Computed values

- GeMgO3 (R-3), using the MnGeO3 cell parameters: PBE+U calculated band-gap energy 2.70 eV [experiment: unstrained GeMgO3 (Pbca): optical gap = 5.68 eV (polycrystal, 295 K, diffuse reflectance)]
- ClOY, 2D slab, using the BiOCl cell parameters: HSE06@PBE calculated band-gap energy 6.68 eV
- YScGaN3 (P3m1): DFT-LDA calculated band-gap energy 0.70 eV
- ordered Si0.5Ge0.5 (P-6m2): GW (G₀W₀@LDA) calculated band-gap energy 0.70 eV [experiment: Si0.5Ge0.5 (alloy, amorphous): optical gap = 1.43 eV (film, hydrogenated a-Si,Ge:H, about 50 at.% Ge, magnetron sputtered, Tauc plot)]
- calcite (CCaO3): PBE0@PBE calculated band-gap energy 7.93 eV
- Ga3AlSb4 (Pmm2), +1.5% uniaxial strain along [010]: HSE06@PBE calculated band-gap energy 0.78 eV
- GaInLu3N5 (R3m), using the Sc3InGaN5 cell parameters: r2SCAN+rVV10 calculated band-gap energy 1.25 eV
- orthorhombic FeTe2: RPBE (remark: doubtful: the gap is so narrow that the bands may be crossed or inverted) calculated band-gap energy 0.07 eV [experiment: band gap = 0.92 eV (marcasite, polycrystal, thermal gap, from data above 600 K)]
- Bi2O3 (Fd-3m): HSE06@PBE calculated band-gap energy 3.89 eV [experiment: Bi2O3 (phase not stated): band gap = 2.8 eV (n-type)]
- Fe5Ge2HfSn2 (Cm): RPBE calculated band-gap energy 0.00 eV
- AlAs, biaxially strained by -1% in the (001) plane: LDA (VWN) calculated band-gap energy 1.28 eV [experiment: unstrained AlAs (F-43m): band gap = 2.16 eV (approximate)]
- Be3Cd3S5Se (P3m1), +2% uniaxial strain parallel to [0001]: r2SCAN meta-GGA calculated band-gap energy 1.90 eV
- anti-Ruddlesden-Popper Ca4Sb2O (I4/mmm): r2SCAN meta-GGA calculated band-gap energy 1.27 eV
- Sn2S3Se (P3m1), -0.5% biaxial strain in the (0001) plane: DFT-LDA calculated band-gap energy 0.41 eV
- CaO6SnZr2 (P4/mmm): r2SCAN meta-GGA calculated band-gap energy 3.07 eV
- InS (P-6m2), using the InSe cell parameters: PBE0 calculated band-gap energy 1.71 eV [experiment: unstrained InS (orthorhombic, Pnnm): band gap = 1.9 eV]
- BaO3Ru (Imma), using the SrRuO3 cell parameters: HSEsol calculated band-gap energy 0.00 eV
- AlCuRu (F-43m): PW91 calculated band-gap energy 0.00 eV
- ordered Mg0.25Cd0.25Zn0.5O (P-42m): PBE0@PBE calculated band-gap energy 3.03 eV
- ordered Ge2Sn0.5Si0.5N4 (R3m): DFT (PBEsol) calculated band-gap energy 1.50 eV
- KLaO6Ti2 (Amm2): HSE06 hybrid DFT calculated band-gap energy 3.34 eV
- trigonal Se: DFT (PBEsol) calculated band-gap energy 0.36 eV [experiment: band gap = 1.85 eV (300 K)]
- CdZnS2 (P-4m2): AM05+U calculated band-gap energy 1.71 eV
- GdPt2AgZn2 (Imm2), -1.2% biaxial strain in the (001) plane: DFT (PBE) calculated band-gap energy 0.00 eV